DFT results

Task: estimate the vdW-DF-cx result for tetragonal tin monoxide.
Answer: V/N 17.9 Å3/atom
As measured, it has a volume of 17.46 Å³/atom (diffraction).